{"formula": "monoclinic AgNCO", "sg": "P2_1/m, No. 11", "xc": "rVV10", "computed maximum gap around the Fermi energy [eV]": 2.813, "computed ε(lowest unoccupied) − ε(highest occupied) [eV]": 2.813}
{"formula": "β-cristobalite SiO2", "sg": "I-42d", "case": "Re substituting for Si, 1 in 16", "xc": "r2SCAN", "total spin magnetic moment of the cell [μ_B]": 1}
{"formula": "tetragonal SnZn2GeAs4", "sg": "I-4, No. 82", "case": "(100) slab, 11.5 Å film", "xc": "PBEsol", "surface energy σ [J/m^2]": 0.83}
{"formula": "Cd4Mg3ZnO8", "sg": "P1", "xc": "r2SCAN", "calculated density [g/cm^3]": 5.340, "mean NN distance [Å]": 2.024, "lattice constant a [Å]": 5.866, "unit-cell edge length b [Å]": 6.732, "lattice parameter c [Å]": 6.854, "average distance d_avg from Zn to the 4 nearest atoms [Å]": 1.990}
{"formula": "A15 AlNb3", "sg": "Pm-3n, No. 223", "case": "Ir on the Al site, 1 in 8", "xc": "r2SCAN", "DOS near EF (about ±0.4 eV) [states/eV per atom]": 1.070}
{"formula": "tetragonal AlNiPt2Co2", "sg": "P4mm, No. 99", "case": "(110) slab, 3.8 Å film", "xc": "r2SCAN", "surface energy σ [J/m^2]": 1.98}
{"formula": "tetragonal Tl6Ni", "sg": "P4/mmm, No. 123", "xc": "LDA", "DOS near EF (about ±0.4 eV) [states/eV per atom]": 0.534}
{"formula": "tetragonal SnGe7S2Se4Te2", "sg": "I4mm, No. 107", "xc": "LDA", "remark": "doubtful: it includes the strain energy of another functional's geometry", "E_f [eV atom⁻¹]": -0.26}
{"formula": "orthorhombic TaYN2O", "sg": "Pmc2_1, No. 26", "xc": "HSE06", "E_f [eV atom⁻¹]": -2.08}
{"formula": "trigonal Nb2Ta3TiC3", "sg": "P3m1, No. 156", "xc": "HSE12", "DOS near EF (about ±0.4 eV) [states/eV per atom]": 0.295}
{"formula": "tetragonal AgSrTeF", "sg": "P4/nmm, No. 129", "case": "(100) slab, 6.4 Å film", "xc": "HSE06", "electron affinity [eV]": 2.48}
{"formula": "orthorhombic AlCrSe3", "sg": "Cmc2_1, No. 36", "case": "2D form, 1 layer", "xc": "rVV10", "electron affinity [eV]": 5.01}
{"formula": "monoclinic YHSe2", "sg": "P2_1/m, No. 11", "case": "2D form, 1 layer", "xc": "N12-SX", "E_vac − E_VBM [eV]": 6.47}
{"formula": "monoclinic Al4Ga2N3P3", "sg": "Cm, No. 8", "case": "neutral vacancy on the Al sublattice (site 4 of 4), 48-atom cell", "xc": "r2SCAN", "largest displacement magnitude among host-lattice atoms [Å]": 0.544}
{"formula": "tau-boride Al3Co20B6", "xc": "LDA", "DOS near EF (about ±0.4 eV) [states/eV per atom]": 1.107, "spin polarization near the Fermi level [%]": -43.20, "largest on-site spin moment [μ_B]": 1.103, "lab value": "ordered moment = 0.6 μB (for Co, thermomagnetic measurement)"}
{"formula": "tetragonal IrTaTi2", "sg": "P4/mmm, No. 123", "case": "(110) slab, 8.7 Å film", "xc": "PBEsol", "vacuum work function [eV]": 4.29}